Formula; Symmetry; Case; Method; Remark; Result; observed
B2 NiMn; Pm-3m, #221; uniaxial strain ε = +3% along [111]; r2SCAN-L; -; volume per atom 12.6 Å³ per atom; unstrained NiMn (Pm-3m): volume = 13.23 Å³/atom (diffraction)
tetragonal NbPd2Al; P4/mmm, #123; -; HSE06 hybrid DFT; -; Debye temperature from elastic constants 382.6 K; -
cubic MnFeSn2; Fm-3m, #225; -; HSE12s; -; "average DOS within approximately ±0.2 eV of the Fermi level 0.408 states/eV per atom; spin polarisation near the Fermi level -13.36 %; maximum local spin moment 4.676 Bohr magnetons"; -
tetragonal ZrNbRu; I4mm, #107; -; HISS; -; calculated bandgap 0.00 eV; -
triclinic Pt10GaSn; P-1, #2; -; SCAN+rVV10; -; calculated bandgap 0.00 eV; -
tetragonal Ba2CrNbS5O; I4mm, #107; -; DFT-LDA; not the ground state; net magnetic moment μ 0.29 μB per atom; -
Bi2S3; R-3c; -; r2SCAN meta-GGA; -; calculated smallest direct gap 1.612 eV; Bi2S3 (Pnma): smallest direct gap = 1.7 eV (electrodeposited film)
rhombohedral europium oxide chloride; R-3m, #166; -; r2SCAN meta-GGA; -; volume per atom 21.0 Å³ per atom; EuOCl (P4/nmm): volume = 17.54 Å³/atom (diffraction)